IrAg₇ in Fm-3m, No. 225 / r²SCAN / atomic volume: 16.7 Å³/atom
Ba₂ZnGe in Amm2, No. 38 / GGA-PBEsol / bulk modulus B: 25 GPa
CaMnS₂O₈ in C2/m, No. 12 / HSE06 / atomic volume: 13.2 Å³/atom
α-zinc pyrovanadate, uniaxial strain ε = -1% along [001] / r²SCAN / atomic volume: 13.1 Å³/atom [measured: unstrained Zn2V2O7 (C2/m): volume = 12.71 Å³/atom (diffraction)]
Ti₃Sn in Pm-3m, No. 221, +1% axial strain along [111] at fixed cross-section / HSEsol / calculated band gap: 0.00 eV
stishovite (SiO2) in P42/mnm, -1% uniaxial strain along [100] / HSE06 / calculated direct gap Eg,dir: 7.708 eV [measured: unstrained SiO2 (P42/mnm): optical gap = 8.75 eV (single crystal, 290 K, optical absorption threshold)]
ordered BaCaZn₀.₅Cd₀.₅S₃ in Amm2, No. 38 / PET-OMat-S (machine-learned potential) / atomic volume: 26.0 Å³/atom
Pb₂SrS₃ in P-3m1, No. 164, lattice fixed to that of Ba₂SrS₃ / HSE06 / calculated direct gap Eg,dir: 1.986 eV
ZrMgSi in P-6m2, No. 187 / HSE06 / ΔEf: -0.26 eV atom⁻¹
MnCoPtNi in Pmmm, -0.75% biaxial strain in the (001) plane / GGA-PBEsol / magnetic moment: 1.07 μ_B/atom
TaNiCo₄ in F-43m, No. 216 / r²SCAN / near-Fermi-level density of states (DOS, window half-width ≈ 0.2 eV): 1.176 states/eV per atom / spin polarisation of the electronic states near the Fermi level: -59.56 % / largest local spin magnetic moment μ_spin: 1.748 μB
ordered In₀.₅GaAl₀.₅O₃ in R-3, No. 148 / r²SCAN / hole effective mass (harmonic mean over directions): 1.881 m_e
SrV2O6 in C2/m, at 2 GPa / optB88-vdW / calculated direct gap Eg,dir: 2.401 eV
TiVBr₆ in P-31m, No. 162 / rVV10 / magnetic moment: 0.00 μ_B/atom
HfFe5 in F-43m, at 2.5 GPa / HSE06 / softest optical mode frequency at q = 0 (negative if unstable): 160.2 cm⁻¹
Cs₃LuBrCl₅ in P1, No. 1 / PBEsol+D3 (remark: doubtful) / hole effective mass (harmonic mean over directions): 3.518 m_e
NaNiCl₃ in R-3, No. 148 / MACE-MPA-0 (machine-learned potential) / ΔEf: -1.14 eV atom⁻¹
Tl₂ZrCl₄IBr in Cm, No. 8, ε_biax = +3% in the (001) plane / HSE06 / calculated direct gap Eg,dir: 3.655 eV
Ti₇Cr in Cmmm, No. 65 / SevenNet-0 (machine-learned potential) / bulk modulus B: 107 GPa
GdCo₂IrPt₂ in Imma, No. 74 / MACE-MPA-0 (machine-learned potential) / ΔEf: -0.40 eV atom⁻¹
TlPbTeCl in R3m, No. 160 / HSE06 / calculated band gap: 1.39 eV
HfPtGa2 in Cmcm / SCAN (remark: doubtful: it includes the strain energy of another functional's geometry) / ΔEf: -0.88 eV atom⁻¹
barium aluminum niobate (Ba₂AlNbO₆) in Fm-3m, No. 225, at 6 GPa / r²SCAN (remark: without LO-TO splitting) / highest phonon wavenumber at q = 0 (without LO–TO splitting): 795 cm⁻¹
CdGa in P-6m2, No. 187 / GGA-PBEsol (remark: doubtful) / Fermi-surface average of vF: 11.57 10⁵ m/s